Computed values

| Compound | Space group | Functional | Remark | Cell volume per atom [Å3/atom] | measured |
|---|---|---|---|---|---|
| BaPd3Ge2 | P6/mmm | DFT (r2SCAN) | - | 19.8 | - |
| C9H10O4 | P21 | r2SCAN+rVV10 | - | 9.0 | volume 9.75 Å³/atom (298 K, diffraction) |
| Ta2RhIrSn2 | Pm | DFT (r2SCAN) | - | 19.6 | - |
| HfZr2IrAu2Al3 | Amm2 | DFT (r2SCAN) | - | 18.0 | - |
| SrCa2Ag2Al7 | R-3m | DFT (r2SCAN) | - | 20.7 | - |
| Y2AgNpO8 | C2/m | DFT (r2SCAN) | Its Ag is formally divalent, but has no moment here. Opposed spins weren't tried, and may lie lower and have a far wider gap, so this state and its values may be false | 14.4 | - |
| CaZn2MnF8 | I-4 | r2SCAN+U | - | 12.1 | - |
| Zr6Co5Ir | Cmmm | DFT (r2SCAN) | - | 16.8 | - |
| La3CoSb | Pnma | r2SCAN+rVV10 | - | 29.2 | - |
| C8H18N2S | P-1 | r2SCAN+rVV10 | - | 8.5 | - |
| Sc5Ni2Te2 | Pnma | DFT (r2SCAN) | - | 20.9 | - |
| TlCu6O8I | Fm-3m | DFT (r2SCAN) | - | 12.3 | - |